Computed values

PBE+U predicts that Na11Li3Co2O9 (P3) has an enthalpy of formation of -1.53 eV/atom.

PBEsol predicts that Pt2Si (#194) (remark: doubtful: it relaxed to a cell whose proportions differ from the given one's by over 8%) has an enthalpy of formation of -0.48 eV/atom. Experimentally, Pt2Si (I4/mmm) has a formation enthalpy of -190 kJ/mol, or -0.64 eV/atom (298.15 K, calorimetry).

vdW-DF-C09 gives Ti2Ni (#225) an enthalpy of formation of 0.09 eV/atom. Measurements on Ti2Ni (cubic, Fd-3m) find a formation enthalpy of -80.8 kJ/mol (298 K).

PBE gives Fe16La3Dy4 (#121) an enthalpy of formation of 0.10 eV/atom.

PBE predicts that SnIrO4 (#65) has an enthalpy of formation of -1.13 eV/atom.

PBE+D3(BJ) gives RbCsFCl (#123) (remark: doubtful: it includes the strain energy of another functional's geometry) an enthalpy of formation of -2.33 eV/atom.

PBE predicts that GeTaCSn (#25) has an enthalpy of formation of 0.55 eV/atom.

PBE gives SiO2 (P6322) an enthalpy of formation of -2.78 eV/atom. Experiment gives SiO2 (α) a formation enthalpy of -910.7 kJ/mol (single crystal, 298.15 K, calorimetry).

LDA predicts that SnSi7C8 (#6) (remark: doubtful: it includes the strain energy of another functional's geometry) has an enthalpy of formation of -0.07 eV/atom.

PBE gives Sm2Co6NiSi4 (R-3m) an enthalpy of formation of -0.18 eV/atom.

PBE+D3(BJ) gives SnMo3S6Se2 (#156) an enthalpy of formation of -0.68 eV/atom.

PBE predicts that BiAlPAs (R3m) has an enthalpy of formation of -0.11 eV/atom.

rev-vdW-DF2 predicts that AlNbTiC (#187) has an enthalpy of formation of -0.71 eV/atom.

PET-OMat-S (machine-learned potential) predicts that B2NSb (#187) (remark: doubtful: it includes the strain energy of another functional's geometry) has an enthalpy of formation of 1.63 eV/atom.

r²SCAN predicts that MnLiOS (#156) (remark: doubtful: it includes the strain energy of another functional's geometry) has an enthalpy of formation of -1.34 eV/atom.

SevenNet-0 (machine-learned potential) gives ScVGe4 (F222) an enthalpy of formation of -0.34 eV/atom.

rev-vdW-DF2 gives LaYRh6Al4 (P6/mmm) an enthalpy of formation of -0.87 eV/atom.

PBE predicts that PbGeH8 (#38) (remark: doubtful: it relaxed to a cell whose proportions differ from the given one's by over 8%) has an enthalpy of formation of 0.24 eV/atom.

PBE gives Zn2AsBr (#166) an enthalpy of formation of -0.25 eV/atom.

LDA predicts that PtCo5Fe4 (#65) (remark: doubtful: it includes the strain energy of another functional's geometry) has an enthalpy of formation of 0.12 eV/atom.

PET-MAD-S 1.6 (machine-learned potential) predicts that Pb2SSe (#166) has an enthalpy of formation of -0.69 eV/atom.

PBE predicts that Pb2W (#180) has an enthalpy of formation of 1.09 eV/atom.

BLYP predicts that PdKS6I (#149) (remark: doubtful: it includes the strain energy of another functional's geometry) has an enthalpy of formation of 0.18 eV/atom.

LDA gives rock-salt CdS an enthalpy of formation of -0.60 eV/atom. In the lab, CdS (wurtzite, P63mc) shows a formation enthalpy of -144.3 kJ/mol (298 K).

LDA gives Cu3TaTi2 (#156) (remark: doubtful: it includes the strain energy of another functional's geometry) an enthalpy of formation of 0.17 eV/atom.

PBE predicts that Hf2TiNb2N5 (Immm) (remark: doubtful: it includes the strain energy of another functional's geometry) has an enthalpy of formation of -1.39 eV/atom.

TPSS gives Pb4SeTe3 (#160) (remark: doubtful: it includes the strain energy of another functional's geometry) an enthalpy of formation of -0.24 eV/atom.

LAK gives GaAl3N4 (P-43m) an enthalpy of formation of -1.36 eV/atom.

PBE gives cubic LaTiO3 (Pm-3m) an enthalpy of formation of -3.20 eV/atom.

PBEsol gives NiCoFe2 (#139) an enthalpy of formation of 0.00 eV/atom.

r²SCAN predicts that Ta10Ge3Si3 (#42) (remark: doubtful: it includes the strain energy of another functional's geometry) has an enthalpy of formation of -0.51 eV/atom.

AM05 gives NbTaK2O6 (#160) (remark: doubtful: it includes the strain energy of another functional's geometry) an enthalpy of formation of -2.55 eV/atom.